First-principles data

| formula | space group | system | measured | method | calculated bandgap energy [eV] |
|---|---|---|---|---|---|
| tetragonal Cs2CuAuCl2Br4 | I4/mmm | - | - | TASK | 0.7 |
| monoclinic C2H12Ga2N2 | P2_1/c | - | - | HSE06+D3 | 6.1 |
| HgI | I4/mmm | at 2 GPa | HgI (I4/mmm): band gap = 2.37 eV (at 300 K, by optical absorption, on a single crystal) | HSE06+D3 | 1.9 |
| tetragonal ordered CaSe0.8Te0.2 | I4/m | - | - | QSGW | 4.0 |
| orthorhombic Fe5CoNi6 | Immm | - | - | DFT-r2SCAN | 0.0 |
| orthorhombic ordered YSc0.5Al0.5N2 | Pmmm | - | - | Hartree-Fock | 8.5 |
| rhombohedral As2S2Se | R-3m | - | As2S2Se (amorphous): optical gap = 2.1 eV | DFT-r2SCAN | 0.9 |
| triclinic C11H12FIN4O3 | P1 | at 2 GPa | - | HSE06+D3(BJ) | 3.7 |
| monoclinic Ru7Al3 | C2/m | - | - | DFT-HSE06 | 0.0 |
| ThCr2Si2-type BaRh2As2 | I4/mmm | +2% uniaxial strain along [001] | - | DFT-r2SCAN | 0.0 |
| tetragonal CaPdCuGa2 | I-4m2 | at 7.5 GPa | - | DFT-r2SCAN | 0.0 |
| orthorhombic Ta12RhAuSb2 | Pmm2 | - | - | DFT-HSE06 | 0.0 |
| cubic Nb3Sn | - | -1% biaxial strain in the (110) plane | unstrained Nb3Sn (A15, Pm-3n): band gap = 0 eV (a metal, no gap) | DFT-HSE06 | 0.0 |
| monoclinic Ta5Au | C2/m | - | - | HISS | 0.0 |
| Y10CdAg | Cmmm | - | - | DFT-r2SCAN | 0.0 |
| monoclinic C3H2F6O4S2 | P2_1 | at 1 GPa | - | HSE06+D3 | 7.2 |
| double perovskite Ba2CdWO6 | - | - | - | AM05 | 3.1 |
| Ti4GaC3 MAX phase | - | +2% biaxial strain in the (0001) plane, other dimensions held | - | DFT-r2SCAN | 0.0 |
| Ti5MoRh4 | P4/mmm | - | - | DFT-r2SCAN | 0.0 |
| rhombohedral CrF6 | R-3 | +1.5% biaxial strain in the (11-20) plane, other dimensions held | - | DFT-HSE06 | 3.4 |
| tetragonal XeF4 | I4/m | at 8 GPa | - | GW (G0W0@PBEsol) | 6.2 |
| monoclinic Y2SnGeO7 | Cm | - | - | DFT-HSE06 | 5.3 |
| orthorhombic ordered GaTe0.5Se0.5 | Ima2 | +3% biaxial strain in the (001) plane, other dimensions held | GaTe0.5Se0.5 (alloy, monoclinic, C2/m): band gap = 1.8 eV (nanostructure, photoluminescence) | DFT-HSE06 | 0.7 |
| BeZn2SeTe2 | P3m1 | - | - | DFT-r2SCAN | 1.4 |